Simulation summary

According to DFT-PBEsol, AgHg2GaS4 (space group I-42m) has a formation energy of -0.35 eV per atom.

According to OFR2, a (110) film of Au3In3Sn2 (about 10 Å thick ({110} on the underlying tetragonal axes), with Ag for the outermost In) has a work function of 4.28 eV.

According to DFT-PBEsol, orthorhombic CaLa2Pt2PdSn3(110) (space group Amm2, no. 38) (7.9 Å film) has a surface energy of 1.24 J/m².

At the MACE-MPA-0 (machine-learned potential) level, HfNiGe2 (space group Pmn21) shows a bulk modulus of 103 GPa.

According to DFT (LDA), the (110) surface of MgScRhPt (space group F-43m) (8.9 Å film) (remark: doubtful) has a density of states within about 0.2 eV of the Fermi level of 0.384 states/eV per atom.

According to TASK, a two-dimensional (2D) nanosheet of monoclinic Sr2CaI6 (space group C2/m, no. 12) (1 layer) has an electron affinity of 1.54 eV.

At the DFT-PBEsol level, trigonal Co3Si2 (space group P-3m1, no. 164) shows a formation energy of -0.49 eV per atom.

According to r2SCAN+D3(BJ), a two-dimensional (2D) nanosheet of rhombohedral NbSeTe (space group R3m, no. 160) (3 layers) has a density of states within about 0.2 eV of the Fermi level of 0.976 states/eV per atom.

At the DFT (r2SCAN) level, the point defect Li_Ir in rutile-type IrO2 (1 in 8) shows a substitution energy of -1.07 eV.

At the DFT (r2SCAN) level, the point defect Te_W⁰ (next to 6 Se) in trigonal TaWSe3Te (space group P3m1, no. 156) (36-atom cell) (remark: doubtful: the cells may differ in a second way, such as a distortion that only some of them made, so their differences needn't come from the stated change) shows a density of states within about 0.4 eV of the Fermi level of 0.397 states/eV per atom.

At the DFT-PBEsol level, orthorhombic Rh2AgZn3 (space group Cmmm, no. 65) shows a bulk modulus of 170 GPa.

At the r2SCAN+D4 level, tetragonal CaBe2N2(100) (space group I4/mcm, no. 140) (11.1 Å film) shows an ionization potential of 5.36 eV.

At the r2SCAN+D3(BJ) level, the point defect As_Se (next to 1 V and 2 Zr) in monoclinic ZrVSe4 (space group P2/m, no. 10) (12.5% As) shows a lattice constant a of 6.009 Å, a lattice constant b of 3.610 Å, a lattice constant c of 6.223 Å, a mean distance from the doped site to its 3 nearest neighbours of 2.616 Å and a change in volume per atom of -1.078 %.

According to DFT (r2SCAN), tetragonal SnSe(110) (space group I4/mmm, no. 139) (9.1 Å film) has an electron affinity of 4.14 eV. Experiment gives SnSe (orthorhombic (GeS-type, Pnma)) an electron affinity of 4.03 eV ((100) face, photoemission plus optical absorption).

At the DFT-PBEsol level, a neutral Te vacancy in Sc5Ga2Te (space group Fmmm) (32-atom cell) shows a density of states within about 0.4 eV of the Fermi level of 1.221 states/eV per atom.

According to DFT-PBEsol, tetragonal Hf4C3N(110) (space group P4/mmm, no. 123) (11.4 Å film) has a work function of 3.51 eV.